DFT-PBEsol gives Al6O (R-3m, no. 166) a volume of 21.5 Å³ per atom. DFT (LDA) gives wurtzite tin carbide a volume of 15.4 Å³ per atom. DFT-PBEsol gives B1 barium selenide a volume of 35.1 Å³ per atom. In the lab, BaSe (Fm-3m) shows a volume of 35.94 Å³/atom (diffraction). PET-OMat-S (machine-learned potential) gives IrCoW (Imma, no. 74) a volume of 13.8 Å³ per atom. DFT-PBEsol gives Sc2O3 (P-3m1) a volume of 10.8 Å³ per atom. When Sc2O3 (Ia-3) is measured, the volume is 11.92 Å³/atom (diffraction). DFT-PBE predicts that YSc2InN4 (C2/m) has a volume of 12.7 Å³ per atom. DFT-PBE gives ordered Ga0.2Al0.8As (Imm2, no. 44) a volume of 23.6 Å³ per atom. DFT-PBE gives In (indium) (Im-3m, no. 229) a volume of 27.7 Å³ per atom. As measured, In (I4/mmm) has a volume of 25.49 Å³/atom (diffraction). DFT-r2SCAN gives AuAg2InO2 (P2_1/m, no. 11) a volume of 19.0 Å³ per atom. DFT-PBEsol gives CoNiGe2 (Pmn21) a volume of 12.9 Å³ per atom. DFT-PBE predicts that AuYS2 (P3m1) has a volume of 24.7 Å³ per atom. DFT-PBE gives HfSn3O8 (C2/m) a volume of 12.8 Å³ per atom. DFT-PBE predicts that α-germanium monotelluride has a volume of 27.9 Å³ per atom. Experimentally, GeTe (Fm-3m) has a volume of 27.27 Å³/atom (diffraction). DFT-PBEsol predicts that Rb3NaLi4O4 (Pm) has a volume of 15.7 Å³ per atom. RPBE predicts that Sn4PbTe5 (I4/mmm, no. 139) has a volume of 35.1 Å³ per atom. SevenNet-l3i5 (machine-learned potential) predicts that AuCdP3 (C2/m, no. 12) has a volume of 20.6 Å³ per atom. DFT-PBEsol gives HfCaO2F2 (R3m, no. 160) a volume of 12.1 Å³ per atom. DFT-r2SCAN gives TlGaSe2 (thallium gallium diselenide) (I4/mcm, no. 140) a volume of 26.7 Å³ per atom. Experiment gives it a volume of 26.01 Å³/atom (diffraction). MACE-MPA-0 (machine-learned potential) gives Zn3SnO4 (Cm, no. 8) a volume of 14.0 Å³ per atom. PET-MAD-S 1.6 (machine-learned potential) gives PdPtGeSi (Pmn2_1, no. 31) a volume of 15.6 Å³ per atom. DFT-r2SCAN gives W2NbZr3N6 (Cm, no. 8) a volume of 11.5 Å³ per atom. r2SCAN+D3(BJ) gives Hf2SnS6 (P-1) a volume of 22.6 Å³ per atom. DFT (LDA) gives PbTl (R-3m, no. 166) a volume of 27.9 Å³ per atom. PET-OMAD-S (machine-learned potential) predicts that Cu2SrSb2 (P4/nmm, no. 129) has a volume of 21.7 Å³ per atom. DFT-r2SCAN predicts that Ag4B3C (P-6m2, no. 187) has a volume of 13.1 Å³ per atom. DFT-PBE predicts that cubic BZO (Pm-3m, no. 221) has a volume of 15.2 Å³ per atom. When it is measured, the volume is 14.73 Å³/atom (diffraction). EAM (force field) predicts that Al3Cu (C2/m, no. 12) has a volume of 14.1 Å³ per atom. DFT-PBE predicts that Al2GaIn5P6As2 (Cm, no. 8) has a volume of 24.9 Å³ per atom. BLYP predicts that Zn4SO3 (P-43m, no. 215) has a volume of 14.6 Å³ per atom. DFT-PBEsol gives W2NbTaS2O6 (Cm, no. 8) a volume of 13.0 Å³ per atom. EAM (force field) gives AgCuNi (Cmcm, no. 63) a volume of 13.8 Å³ per atom. DFT-PBE predicts that CdPbTe2 (R-3m, no. 166) has a volume of 31.7 Å³ per atom.